Formula; Space group; Case; Functional; Remark; Result; experiment
LiSb3O8; P21/c; at p = 3 GPa; DFT-PBEsol; -; CBM effective mass 0.31 m_e; -
V-Mn-Al compound VMn2Al; P4/mmm; -; DFT (LDA); doubtful; "near-Fermi-level density of states (DOS, window half-width ≈ 0.4 eV) 0.736 states/eV per atom; max. atomic spin moment m_s 1.273 μ_B"; VMn2Al (L21, Fm-3m): ordered moment 1.5 μB (for Mn, 298 K, neutron powder diffraction)
Ga2Al2AsSb3; R3m; ε_[0001] = -1.5%, uniaxial; PET-OMat-S (machine-learned potential); -; lowest optical phonon frequency at Γ (imaginary shown as negative) 36.60 1/cm; -
strontium scandium niobium oxide Sr2ScNbO6; P4/mmm; -; SevenNet-l3i5 (machine-learned potential); -; ΔH_f -3.02 eV/atom; -
Ga5AlAs5Bi; P3m1; -; DFT-r2SCAN; doubtful: it includes the strain energy of another functional's geometry; ΔH_f -0.36 eV/atom; -
hafnium chromium nitride Hf4CrN5; I4/m; ε_biax = -3% in the (001) plane; RPBE; -; magnetic moment 0.00 μB/atom; -
Mo2SeS3; -; two-dimensional (2D) nanosheet, uniaxial strain of +1.6% parallel to the shortest primitive vector; PET-MAD-S 1.6+D3(BJ) (machine-learned potential); -; "strain-induced change in total energy 2.676 meV/atom; 2D uniaxial stress σ (positive in tension) 1.802 N/m"; -
face-centered cubic gold; -; -; optB88-vdW; -; atomic volume 17.9 A^3/atom; volume 16.88 Å³/atom (293 K, diffraction)